Si₃GeO₈ (#156) by SevenNet-0 (machine-learned potential) → volume 18.2 Å³ per atom
BaSrSbVO6 (Pm) by DFT-r2SCAN → density of states within about 0.4 eV of the Fermi level 0.123 states/eV per atom, spin polarisation near the Fermi level 65.61 %, largest spin moment on one atom 0.677 μB
SnSSe (I41md), (110) surface, 7.9 Å film by DFT-r2SCAN → ionization potential 6.01 eV
Pd2AuSn2 (P3m1), (11-20) surface, 6.7 Å film by DFT-PBEsol → density of states within about 0.2 eV of the Fermi level 0.430 states/eV per atom
NbRu2Ti (Fm-3m) by SevenNet-0 (machine-learned potential) → volume 15.4 Å³ per atom
hexagonal diamond Si (#194) by DFT-PBEsol → lattice constant a 3.824 Å, lattice constant c 6.319 Å, density 2.331 g/cm³, mean distance to the nearest neighbour 2.347 Å, shortest distance between two atoms other than H 2.347 Å [lab value: a = 3.8, c = 6.28 Å (Si(IV), hexagonal hP4, 293 K, metastable phase); Si (diamond, Fd-3m): density = 2328 kg/m³ (298 K)]
CaAg (Cmcm) by DFT-PBEsol → volume 25.9 Å³ per atom [lab value: volume = 27.05 Å³/atom (diffraction)]
FeAlGaF₉ (#156) by HSE03 (remark: doubtful: the step to a band edge, which was taken from another method's bands, may not hold here) → theoretical band gap 4.96 eV
body-centered cubic W, (111) facet, d_slab = 5.5 Å by DFT-PBE → work function 4.19 eV [lab value: work function = 4.39 eV (single crystal, (111) face, Smith data set)]
In3Ga3P2As4 (Pm), S substituting for P (next to 1 Ga and 3 In), 1 in 4 by SevenNet-0 (machine-learned potential) → substitution energy -0.49 eV
HfZrO3Te, neutral Hf vacancy in a sheet, 24-atom cell by WC (remark: doubtful) → net spin moment of the cell 0.445 μB, largest spin moment on one atom 0.109 μB
BaPbSn₂S₄ (#12) by DFT-PBEsol → shortest distance between two atoms 2.774 Å